{"compound": "NaScO2", "space_group": "#227", "method": "PBEsol, at 300 K with vibrations", "mean atomic volume at room temperature from the PBEsol functional with lattice vibrations [Å³ per atom]": 11.59, "expt.": "NaScO2 (R-3m): volume = 11.77 Å³/atom (diffraction)"}
{"compound": "NaH2SeI", "space_group": "Pmma", "method": "r2SCAN+rVV10", "computed bandgap energy [eV]": 4.02}
{"compound": "Mn2Fe5O12", "space_group": "#146", "method": "r2SCAN+U", "total magnetic moment per atom [μB per atom]": 0.00}
{"compound": "magnesium polonide (MgPo)", "space_group": "#186", "method": "an optimally tuned hybrid (PBE-based)", "optimally tuned αSR [%]": 44.0, "spread of the Wannier function used for tuning [Å²]": 3.14}
{"compound": "BaPd2P", "space_group": "P4/nmm", "method": "r2SCAN", "total magnetic moment per atom [μB per atom]": 0.00}
{"compound": "LiPdBe", "space_group": "#129", "method": "r2SCAN", "formation energy from the elements [eV/atom]": -0.37}
{"compound": "RbVF3", "space_group": "#194", "method": "r2SCAN+rVV10", "mass density [g/cc]": 4.11, "energy above the convex hull of competing phases [meV per atom]": 87, "cohesion energy [eV/atom]": 4.73}
{"compound": "WCr6Pt", "space_group": "#200", "system": "treated as non-magnetic", "method": "r2SCAN", "compression modulus [GPa]": 271}